lead zirconium tin oxide Pb2ZrSnO6 (space group Imm2)
functional: HSE06@PBE
calculated bandgap energy: 3.85 eV

ordered MnSe0.5Te0.5 (space group P-6m2), (0001) in-plane biaxial strain of -2.4%
functional: PBE
net magnetic moment μ: 0.00 μ_B/atom

ordered NiGe0.125Si0.875 (space group Cm), (001) in-plane biaxial strain of -0.5%
functional: PBEsol
electronic density of states near the Fermi level (within about 0.4 eV): 0.274 states/eV per atom
energy relative to the unstrained structure: 0.548 meV/atom
half-trace of the in-plane stress tensor (compression negative): -1.498 GPa

magnesium chromium telluride MgCr4Te8 (space group R-3m)
functional: MACE-MPA-0 (machine-learned potential)
formation enthalpy: -0.30 eV per atom

rock-salt ZnO (space group Fm-3m)
functional: MACE-MPA-0+D3(BJ) (machine-learned potential)
isotropic shear modulus μ (Hill approximation): 73.43 GPa
Hill-averaged Young's modulus: 195.8 GPa
E − EZB: 86.50 meV/atom
experiment: ZnO (P63mc): Young's modulus 120 GPa (303 K); ZnO (wurtzite, P63mc): shear modulus 45.55 GPa (single crystal, 293 K, Hill average from single-crystal constants, ultrasonic pulse)

Ga4PAs2Sb (space group Amm2)
functional: PET-OMat-S (machine-learned potential)
softest optical mode frequency at q = 0 (negative if unstable): 43.80 cm⁻¹

Si3GeN4SeO (space group P1), (100) in-plane biaxial strain of -1.5%
functional: CHGNet 0.3.0+D3(BJ) (machine-learned potential)
cell volume per atom: 12.9 A^3/atom

VNbO4 (space group I-4m2), +1% biaxial strain in the (100) plane
functional: LDA
cell volume per atom: 11.7 A^3/atom

calcium hydride iodide (CaHI) (space group P63/mmc)
functional: PBE0@PBE
calculated smallest direct gap: 5.182 eV

TaW2Mo3 (space group Pm), +1.5% uniaxial strain along [100], other dimensions held
functional: PBEsol
electronic density of states near the Fermi level (within about 0.2 eV): 0.449 states/eV per atom
energy relative to the unstrained structure: 4.368 meV/atom
σ (uniaxial, tension positive): 6.084 GPa

ordered HfS0.5Se1.5, 2D form
functional: PBE
remark: without LO-TO splitting
highest-frequency Γ mode without LO–TO splitting: 286 cm⁻¹

CsGeI2Br (space group Pmmm), -2% [100] uniaxial strain
functional: PBE
reciprocal of the direction-averaged inverse hole effective mass: 0.352 mₑ
energy relative to the unstrained structure: 1.362 meV/atom
σ (uniaxial, tension positive): -0.515 GPa

α-strontium
functional: PBE
volumetric mass density: 2.655 g/cm3
average nearest-neighbor distance ⟨dNN⟩: 4.264 Å
a: 6.030 Å
mean distance d_avg of the 12 nearest atoms from the Sr site: 4.264 Å
experiment: density 2.6 g/cm³ (α (fcc)), a = 6.085 Å (α, fcc, 298 K)

δ2-molybdenum mononitride, -1% [1-100] uniaxial strain
functional: PBE
average lateral strain: 0.244 %

gallium aluminum oxide GaAlO3 (space group Pm-3m)
functional: MS2
cell volume per atom: 9.5 A^3/atom

wurtzite copper(I) iodide (space group P63mc), +0.8% [0001] uniaxial strain
functional: PBE
softest optical mode frequency at q = 0 (negative if unstable): 41.74 cm⁻¹

2H-Si0.5Ge0.5
functional: PW91
cell volume per atom: 22.1 A^3/atom

bronze-phase titanium dioxide, biaxially strained by +2.4% in the (010) plane, cell otherwise fixed
functional: MACE-MPA-0 (machine-learned potential)
energy relative to the unstrained structure: 15.45 meV/atom
half-trace of the in-plane stress tensor (compression negative): 7.903 GPa

CuPt-ordered In0.5Ga0.5P (space group R3m), at 1 gigapascals
functional: MACE-MPA-0 (machine-learned potential)
remark: without LO-TO splitting
highest-frequency Γ mode without LO–TO splitting: 347 cm⁻¹
experiment: In0.5Ga0.5P (alloy, F-43m) at ambient pressure: highest zone-centre phonon 372 cm⁻¹ (infrared transmission)

delafossite LuAgO2
functional: LDA
conduction-band effective mass: 0.53 mₑ

aluminum tantalate (AlTaO4) (space group R-3m)
functional: PBE
formation enthalpy: -2.48 eV per atom

Fe3Co6GeSi2 (space group P-3m1)
functional: AM05
electronic density of states near the Fermi level (within about 0.4 eV): 0.815 states/eV per atom
spin polarization around the Fermi energy: -48.59 %
largest local magnetic moment (spin contribution): 2.703 μ_B

FeNbSe4 (space group P-6m2), -2.4% biaxial strain in the (0001) plane
functional: LDA
electronic density of states near the Fermi level (within about 0.2 eV): 0.717 states/eV per atom
spin polarization around the Fermi energy: -8.41 %
largest local magnetic moment (spin contribution): 1.498 μ_B

GaSe, sheet, +1% uniaxial strain along a shortest lattice vector, other dimensions held
functional: PET-MAD-S 1.6 (machine-learned potential)
energy relative to the unstrained structure: 0.718 meV/atom
uniaxial stress (tension positive): 0.747 N/m